PBEsol predicts that AuInSn2 (P4/mmm) has an elastic stiffness coefficient c44 of 16.49 GPa, an unscreened plasma energy averaged over polarisation directions of 7.720 eV, an in-plane Drude plasma frequency of 8.045 eV, a free-carrier plasma energy in the c direction of 7.024 eV, an orientation-averaged ρλ product of 9.705 10⁻¹⁶ Ω m² and a basal-plane ρλ of 9.267 10⁻¹⁶ Ω m².
HSE06 predicts that Si3GeC6 (Cm) (-1.5% biaxial strain in the (100) plane) has a longest C bond length in the first coordination shell of 1.892 Å and a (100) out-of-plane strain of 0.656 %.
MS-PBEl predicts that RuPt (P4/nmm) has a volume per atom of 14.2 Å^3/atom.
r2SCAN predicts that Hf2Co4AgAu (I4/mmm) has a magnetic moment per atom of 0.23 μB per atom.
r2SCAN predicts that CuGaS2 (R-3m) has a hole effective mass (harmonic mean over directions) of 0.635 mₑ. Measurements on CuGaS2 (I-42d) find a hole mass of 0.69 m_e (single crystal, Hall-effect analysis).
r2SCAN gives InGa2PAs2 (I-4m2) a volume per atom of 23.7 Å^3/atom.
RPA@r2SCAN gives OsOCl2 (Immm) a formation enthalpy of -0.68 eV atom⁻¹.
r2SCAN predicts that Ca4Mg2Sb3As (Cm) (on the lattice of Sr4Mg2Sb3As) has a mean NN distance of 2.974 Å and a mean first-shell distance at the Ca site of 3.401 Å.